First-principles data

Crystal; Space group; System; measured; Functional; Remark; Computed band gap [eV]
TiCoCu; P4/nmm, #129; -; -; vdW-DF-cx; -; 0.00
BaSrTi2Sn4O12; I4mm, #107; +2% biaxial strain in the (001) plane, other dimensions held; -; evGW0@r2SCAN; -; 3.29
In2AlGa3Se6; P1; Cm order; -; rev-vdW-DF2; -; 0.92
Cu2ZnPbSe3Te; Cm; -; -; HSE06; -; 0.00
GeH3Cl; Cmc21; -; -; HSE06+D3; -; 6.15
LaNi2Ge2; I4/mmm, #139; -; band gap = 0 eV (a metal, no gap); HSE06; -; 0.00
α-stannous oxide; -; -; band gap = 0.7 eV; HSE06+D3(BJ); -; 0.34
V2GaS4; I41/amd, #141; -1% uniaxial strain along [110]; -; HSE06; doubtful: the run may have ended in a false, metastable or unconverged electronic or spin state; 0.00